With HSE06, we obtain for the (11-20) surface of strontium aluminum tin hydride (SrAlSnH) (space group P3m1) (6.7 Å film) a calculated band gap of 0.4 eV.
With LDA, we obtain for ZrTe2 (space group C2/m) a calculated band gap of 0.0 eV.
With GLLB-SC, we obtain for Bi3SbTe6 (space group Cm) a calculated band gap of 0.4 eV.
Calculations on a (001)-oriented baddeleyite-type hafnium oxide surface (10.3 Å film) with HSE06@PBE yield a calculated band gap of 5.6 eV. Experimentally, bulk HfO2 (monoclinic, P21/c) has a band gap of 6.0 eV (approximate).
With r²SCAN, we obtain for gallium aluminum indium nitride (Ga3Al2InN6) (space group P31m) a calculated band gap of 2.6 eV.
Calculations on a 2D sheet of Ge2SSe (space group Pmc21) (3 layers) with SCAN yield a calculated band gap of 1.1 eV. Experiment gives bulk Ge2SSe (alloy, Pnma) a band gap of 1.38 eV (polarised absorption and photoreflectance).
Calculations on a 2D sheet of TiZr2SSe5 (space group Cm) (2 layers) with LDA yield a calculated band gap of 0.0 eV.
Calculations on ScHf3 intermetallic (space group P63/mmc) with rVV10 yield a calculated band gap of 0.0 eV.
With PBEsol, we obtain for a 2D sheet of tin platinum selenide (SnPtSe4) (space group C2/m) (1 layer) a calculated band gap of 0.8 eV.
Calculations on a 2D sheet of TiAsI (space group P3m1) (2 layers) with LDA yield a calculated band gap of 0.2 eV.
With PBE+D3(BJ), we obtain for TiSSe (space group P3m1) a calculated band gap of 0.0 eV.
Calculations on tungsten molybdenum silicide (WMoSi4) (space group P-1) with SCAN yield a calculated band gap of 0.0 eV.
With GLLB-SC, we obtain for magnesium zinc oxide (MgZnO2) (space group P-6m2) a calculated band gap of 2.9 eV. Experiment gives MgZnO2 (alloy, P63mc) a band gap of 4.5 eV (film).
Calculations on a (11-20)-oriented titanium dioxide surface (space group P6222) (9.5 Å film) with HSE06 yield a calculated band gap of 4.5 eV. Experiment gives bulk TiO2 (phase not stated) a band gap of 3.22 eV.
With PBE, we obtain for AlGa intermetallic (space group P4/mmm) a calculated band gap of 0.0 eV.
Calculations on a (11-20)-oriented cesium dichloroiodide surface (space group R-3m) (6.0 Å film) with HSE06@PBE yield a calculated band gap of 3.4 eV.
With LDA, we obtain for the (11-20) surface of NiCuAl3 (space group P3m1) (6.1 Å film) a calculated band gap of 0.0 eV.
Calculations on the (010) surface of hafnium zirconium silicide (HfZrSi2) (space group Pmc21) (15.9 Å film) with PW91 yield a calculated band gap of 0.0 eV.
With PBE+D3, we obtain for cadmium mercury chloride (CdHgCl4) (space group C2/m) a calculated band gap of 2.4 eV.
With PBE, we obtain for hafnium zirconium nitride (HfZr5N4) (space group Pm) a calculated band gap of 0.0 eV.
Calculations on the (110) surface of zinc-blende AlP (space group F-43m) (5.8 Å film) with HSE06 yield a calculated band gap of 1.0 eV. In the lab, bulk AlP (zincblende, F-43m) shows a band gap of 2.45 eV (298 K, indirect).
Calculations on Sn3Se2Te (space group Immm) with PBEsol yield a calculated band gap of 0.0 eV.
With PBEsol+D3(BJ), we obtain for a sheet of LiO4I (space group I41/a) (4 layers) a calculated band gap of 1.9 eV.
Calculations on the (010) surface of petříčekite (copper diselenide) (12.2 Å film) with r²SCAN yield a calculated band gap of 0.0 eV. When bulk CuSe2 (phase not stated) is measured, the band gap is 0 eV (a metal, no gap).